Relaxed structures from a DFT study of interstitial Au in GeSi (F-43m); ordered model

They can include metastable forms, forms that only their symmetry keeps from distorting, and reference structures, such as a clean host or a free molecule. Many lattices were held, and may come from another functional.

A supercell with the defect (1 Au, 32 Ge and 32 Si atoms, charge +1), relaxed in r2SCAN:
65
Lattice="0 11.1066 0 -11.1066 0 0 0 0 11.1066" pbc="T T T"
Ge -2.777 2.794 0.011
Ge -0.017 5.554 0.011
Ge -5.371 0.06 0.06
Ge -8.391 8.148 0.061
Si -9.689 1.357 1.359
Si -6.954 4.188 1.396
Si -1.376 4.151 1.396
Si -4.129 6.905 1.366
Si -1.413 9.729 1.397
Si -4.138 1.482 1.483
Si -9.813 6.913 1.483
Si -6.881 9.655 1.532
Ge -11.079 2.75 2.749
Ge -2.777 0.011 2.793
Ge -5.589 2.824 2.823
Ge -2.761 5.538 2.782
Ge -8.341 5.554 2.793
Ge -5.471 8.249 2.814
Ge -0.046 8.366 2.823
Ge -8.321 11.098 2.812
Si -6.954 1.396 4.189
Si -1.375 1.394 4.152
Si -9.726 4.151 4.152
Si -4.166 4.187 4.188
Si -6.942 6.928 4.17
Si -1.412 6.941 4.188
Si -9.727 9.729 4.189
Si -4.152 9.717 4.17
Ge -2.761 2.782 5.537
Ge -0.005 5.538 5.537
Ge -8.326 8.325 5.537
Ge -5.547 11.103 5.537
Ge -0.017 0.011 5.553
Ge -8.341 2.794 5.554
Ge -5.554 5.573 5.573
Ge -2.796 8.331 5.572
Si -4.129 1.364 6.906
Si -9.813 1.481 6.915
Si -6.941 4.169 6.93
Si -1.412 4.187 6.943
Si -9.696 6.904 6.906
Si -6.944 9.719 6.909
Si -1.393 9.717 6.929
Si -4.197 6.972 6.974
Ge -8.39 0.061 8.147
Ge -5.471 2.814 8.248
Ge -0.036 8.249 8.248
Ge -8.325 5.538 8.324
Ge -2.796 5.573 8.33
Ge -2.76 11.103 8.324
Ge -0.046 2.823 8.366
Ge -5.589 8.366 8.365
Si -1.413 1.395 9.73
Si -6.881 1.531 9.656
Si -9.727 4.188 9.73
Si -4.152 4.169 9.718
Si -6.944 6.908 9.721
Si -1.393 6.928 9.718
Si -9.862 9.656 9.658
Si -4.132 9.719 9.721
Au -7.736 10.513 10.513
Ge -8.321 2.812 11.098
Ge -5.548 5.538 11.102
Ge -2.761 8.325 11.102
Ge -0.035 11.098 11.098

A supercell with the defect (1 Au, 108 Ge and 108 Si atoms, charge +1), relaxed in r2SCAN:
217
Lattice="0 16.6599 0 -16.6599 0 0 0 0 16.6599" pbc="T T T"
Ge -5.55 0.003 0.002
Ge -8.309 2.799 0.002
Ge -2.789 2.786 0.005
Ge -11.103 5.563 -0.001
Ge -5.549 5.562 0.001
Ge -0.009 5.566 0.005
Ge -13.885 8.328 0.002
Ge -8.323 8.327 0.001
Ge -2.785 8.326 0.001
Ge -11.096 11.083 0.001
Ge -5.55 11.101 0.001
Ge -0.022 11.086 0.002
Ge -8.306 13.873 0.001
Ge -2.785 13.881 -0.001
Ge -10.916 0.056 0.056
Ge -13.939 13.694 0.056
Si -15.25 1.366 1.366
Si -4.171 1.393 1.394
Si -12.496 4.191 1.398
Si -6.93 4.181 1.397
Si -1.383 4.159 1.388
Si -15.277 6.947 1.394
Si -9.716 6.946 1.391
Si -4.159 6.935 1.393
Si -12.499 9.712 1.392
Si -6.93 9.706 1.39
Si -1.405 9.706 1.397
Si -9.686 12.462 1.375
Si -4.17 12.492 1.391
Si -6.936 15.275 1.392
Si -1.415 15.272 1.398
Si -9.667 1.475 1.476
Si -15.359 12.443 1.476
Si -12.434 15.21 1.536
Ge -8.309 0.003 2.799
Ge -2.789 0.005 2.786
Ge -16.645 2.762 2.762
Ge -11.127 2.814 2.813
Ge -5.552 2.783 2.782
Ge -2.77 5.548 2.778
Ge -13.888 5.566 2.786
Ge -8.33 5.56 2.781
Ge -11.107 8.33 2.78
Ge -5.545 8.323 2.78
Ge -0.006 8.33 2.782
Ge -13.885 11.086 2.799
Ge -8.311 11.089 2.781
Ge -2.783 11.107 2.781
Ge -11.027 13.804 2.833
Ge -5.552 13.884 2.78
Ge -0.037 13.905 2.813
Ge -13.877 16.654 2.819
Si -12.496 1.397 4.192
Si -6.93 1.396 4.182
Si -1.383 1.387 4.16
Si -15.271 4.159 4.16
Si -9.716 4.185 4.186
Si -4.162 4.167 4.168
Si -12.496 6.947 4.172
Si -6.94 6.943 4.169
Si -1.391 6.938 4.168
Si -15.28 9.706 4.182
Si -9.716 9.714 4.167
Si -4.167 9.716 4.169
Si -12.498 12.473 4.188
Si -6.938 12.492 4.167
Si -1.409 12.492 4.186
Si -15.281 15.272 4.192
Si -9.697 15.274 4.188
Si -4.171 15.272 4.172
Ge -2.77 2.778 5.547
Ge -0.001 5.548 5.547
Ge -11.103 -0.001 5.562
Ge -5.549 0.002 5.561
Ge -0.009 0.005 5.565
Ge -13.888 2.786 5.565
Ge -8.33 2.782 5.56
Ge -11.108 5.568 5.567
Ge -5.551 5.555 5.554
Ge -13.884 8.326 5.561
Ge -8.328 8.33 5.557
Ge -2.777 8.329 5.554
Ge -11.101 11.093 5.566
Ge -5.553 11.105 5.557
Ge -0.004 11.107 5.56
Ge -13.882 13.881 5.562
Ge -8.316 13.878 5.566
Ge -2.791 13.885 5.567
Si -15.277 1.393 6.948
Si -9.716 1.39 6.946
Si -4.159 1.392 6.936
Si -12.496 4.172 6.947
Si -6.94 4.169 6.944
Si -1.391 4.167 6.939
Si -15.276 6.935 6.936
Si -4.167 6.942 6.943
Si -12.496 9.711 6.947
Si -6.943 9.719 6.945
Si -1.393 9.716 6.944
Si -15.274 12.492 6.946
Si -9.716 12.492 6.944
Si -12.494 15.27 6.946
Si -6.935 15.272 6.947
Si -1.396 15.272 6.947
Si -9.717 6.951 6.951
Si -4.175 12.493 6.951
Ge -13.885 0.003 8.327
Ge -8.323 0.002 8.326
Ge -2.785 0.002 8.326
Ge -11.107 2.781 8.329
Ge -5.545 2.781 8.322
Ge -0.006 2.783 8.329
Ge -13.884 5.562 8.326
Ge -8.328 5.557 8.33
Ge -2.777 5.555 8.328
Ge -11.104 8.338 8.337
Ge -5.554 8.331 8.33
Ge -0.003 8.323 8.322
Ge -13.884 11.101 8.326
Ge -8.329 11.107 8.333
Ge -2.78 11.105 8.33
Ge -11.103 13.881 8.327
Ge -5.561 13.881 8.337
Ge -0.003 13.884 8.329
Si -12.499 1.391 9.713
Si -6.93 1.389 9.707
Si -1.405 1.396 9.707
Si -15.28 4.181 9.707
Si -9.716 4.167 9.714
Si -4.167 4.169 9.716
Si -12.496 6.947 9.712
Si -6.943 6.944 9.719
Si -1.393 6.943 9.716
Si -15.273 9.706 9.707
Si -9.718 9.725 9.726
Si -4.168 9.719 9.719
Si -12.492 12.486 9.707
Si -6.949 12.494 9.726
Si -1.391 12.492 9.714
Si -15.275 15.275 9.713
Si -9.71 15.268 9.707
Si -4.171 15.272 9.712
Ge -11.096 0.002 11.082
Ge -5.55 0.002 11.1
Ge -0.022 0.003 11.086
Ge -13.885 2.799 11.086
Ge -8.311 2.782 11.088
Ge -2.783 2.782 11.106
Ge -11.101 5.566 11.092
Ge -5.553 5.557 11.104
Ge -0.004 5.56 11.106
Ge -13.884 8.327 11.1
Ge -8.329 8.334 11.106
Ge -2.78 8.33 11.104
Ge -11.108 11.113 11.113
Ge -5.557 11.107 11.106
Ge -0.005 11.089 11.088
Ge -13.884 13.873 11.082
Ge -8.336 13.886 11.113
Ge -2.789 13.878 11.092
Si -15.359 1.475 12.443
Si -9.686 1.374 12.463
Si -4.17 1.39 12.493
Si -12.498 4.187 12.474
Si -6.938 4.167 12.493
Si -1.409 4.185 12.492
Si -15.274 6.946 12.493
Si -9.716 6.943 12.492
Si -4.175 6.951 12.493
Si -12.492 9.707 12.486
Si -6.949 9.725 12.495
Si -1.391 9.714 12.493
Si -15.258 12.462 12.463
Si -9.733 12.509 12.51
Si -4.167 12.492 12.492
Si -12.49 15.266 12.452
Si -6.931 15.268 12.486
Si -1.411 15.274 12.474
Ge -13.939 0.056 13.693
Ge -11.027 2.834 13.803
Ge -0.056 13.804 13.803
Ge -8.306 0.002 13.873
Ge -2.785 -0.001 13.88
Ge -5.552 2.781 13.883
Ge -0.037 2.814 13.904
Ge -13.882 5.563 13.88
Ge -8.316 5.566 13.878
Ge -2.791 5.568 13.884
Ge -11.103 8.328 13.88
Ge -5.561 8.338 13.881
Ge -0.003 8.33 13.883
Ge -13.884 11.083 13.873
Ge -8.336 11.113 13.885
Ge -2.789 11.093 13.878
Ge -11.129 13.907 13.906
Ge -5.55 13.881 13.88
Si -12.434 1.535 15.21
Si -15.419 15.21 15.21
Si -6.936 1.391 15.276
Si -1.415 1.397 15.272
Si -15.281 4.191 15.272
Si -9.697 4.187 15.275
Si -4.171 4.172 15.272
Si -12.494 6.946 15.271
Si -6.935 6.947 15.272
Si -1.396 6.947 15.272
Si -15.275 9.712 15.276
Si -9.71 9.707 15.269
Si -4.171 9.711 15.272
Si -12.49 12.451 15.267
Si -6.931 12.486 15.269
Si -1.411 12.473 15.275
Si -9.675 15.266 15.267
Si -4.17 15.27 15.271
Au -13.291 16.068 16.068
Ge -13.877 2.82 16.654
Ge -0.042 16.654 16.654

A supercell with the defect (1 Au, 32 Ge and 32 Si atoms, charge +1), relaxed in HSE06 with r2SCAN's correction to the forces for the k-mesh:
65
Lattice="0 11.0927 0 -11.0927 0 0 0 0 11.0927" pbc="T T T"
Ge -2.774 2.789 0.011
Ge -0.016 5.547 0.01
Ge -5.372 0.061 0.057
Ge -8.379 8.146 0.06
Si -9.673 1.351 1.353
Si -1.372 4.143 1.393
Si -6.944 4.182 1.395
Si -4.122 6.893 1.363
Si -1.411 9.715 1.396
Si -4.135 1.476 1.479
Si -9.799 6.905 1.479
Si -6.868 9.637 1.534
Ge -11.062 2.744 2.743
Ge -2.773 0.011 2.789
Ge -5.582 2.819 2.818
Ge -8.329 5.548 2.788
Ge -2.755 5.529 2.778
Ge -5.459 8.234 2.813
Ge -0.045 8.355 2.818
Ge -8.307 11.081 2.809
Si -1.372 1.392 4.145
Si -9.713 4.143 4.145
Si -6.945 1.394 4.185
Si -4.161 4.181 4.182
Si -6.934 6.919 4.166
Si -1.41 6.932 4.183
Si -9.715 9.715 4.184
Si -4.147 9.705 4.166
Ge -0.016 0.011 5.546
Ge -8.33 2.789 5.547
Ge -2.755 2.779 5.528
Ge -0.004 5.529 5.528
Ge -8.315 8.316 5.531
Ge -5.542 11.089 5.531
Ge -5.547 5.566 5.564
Ge -2.792 8.321 5.565
Si -4.122 1.361 6.895
Si -9.799 1.476 6.908
Si -6.934 4.164 6.92
Si -1.409 4.18 6.934
Si -9.683 6.893 6.895
Si -6.937 9.708 6.905
Si -1.393 9.705 6.921
Si -4.192 6.963 6.965
Ge -8.376 0.061 8.145
Ge -5.458 2.816 8.231
Ge -0.039 8.234 8.233
Ge -8.314 5.532 8.315
Ge -2.791 5.566 8.319
Ge -2.758 11.089 8.315
Ge -0.045 2.819 8.355
Ge -5.582 8.355 8.354
Si -6.866 1.533 9.638
Si -9.853 9.637 9.642
Si -1.411 1.393 9.718
Si -9.715 4.182 9.717
Si -4.147 4.165 9.707
Si -6.937 6.903 9.71
Si -1.393 6.919 9.707
Si -4.132 9.708 9.71
Au -7.761 10.535 10.535
Ge -8.307 2.81 11.08
Ge -5.542 5.532 11.088
Ge -2.758 8.316 11.088
Ge -0.036 11.081 11.081

A supercell with the defect (1 Au, 32 Ge and 32 Si atoms, charge +1), relaxed in PBEsol with r2SCAN's correction to the forces for the k-mesh:
65
Lattice="0 11.1205 0 -11.1205 0 0 0 0 11.1205" pbc="T T T"
Ge -2.782 2.795 0.012
Ge -0.015 5.566 0.014
Ge -5.392 0.06 0.061
Ge -8.397 8.174 0.057
Si -9.684 1.341 1.344
Si -1.369 4.147 1.397
Si -6.964 4.198 1.399
Si -4.125 6.902 1.362
Si -1.418 9.744 1.399
Si -4.151 1.487 1.487
Si -9.827 6.933 1.486
Si -6.875 9.655 1.531
Ge -11.08 2.738 2.739
Ge -2.784 0.015 2.795
Ge -5.602 2.833 2.832
Ge -2.756 5.537 2.784
Ge -8.354 5.566 2.795
Ge -5.466 8.242 2.82
Ge -0.051 8.383 2.831
Ge -8.32 11.101 2.815
Si -9.737 4.147 4.149
Si -6.963 1.395 4.197
Si -1.373 1.397 4.152
Si -4.171 4.195 4.195
Si -6.953 6.937 4.177
Si -1.413 6.947 4.194
Si -9.74 9.744 4.197
Si -4.157 9.727 4.174
Ge -2.759 2.788 5.539
Ge -0.003 5.536 5.536
Ge -8.336 8.34 5.546
Ge -5.556 11.112 5.543
Ge -0.016 0.015 5.564
Ge -8.352 2.795 5.562
Ge -5.561 5.583 5.582
Ge -2.799 8.34 5.58
Si -4.125 1.358 6.905
Si -9.828 1.487 6.931
Si -6.949 4.172 6.938
Si -9.702 6.902 6.906
Si -6.955 9.734 6.926
Si -1.393 9.726 6.938
Si -1.415 4.195 6.951
Si -4.207 6.987 6.986
Ge -8.401 0.061 8.172
Ge -5.463 2.817 8.245
Ge -0.039 8.242 8.247
Ge -8.332 5.544 8.337
Ge -2.802 5.583 8.34
Ge -2.763 11.112 8.337
Ge -0.052 2.832 8.382
Ge -5.599 8.381 8.379
Si -1.417 1.395 9.743
Si -6.881 1.532 9.659
Si -9.74 4.197 9.744
Si -4.157 4.173 9.73
Si -6.953 6.924 9.733
Si -1.397 6.937 9.733
Si -9.871 9.656 9.656
Si -4.146 9.734 9.735
Au -7.82 10.602 10.6
Ge -8.324 2.819 11.104
Ge -5.556 5.544 11.112
Ge -2.766 8.34 11.115
Ge -0.035 11.101 11.101
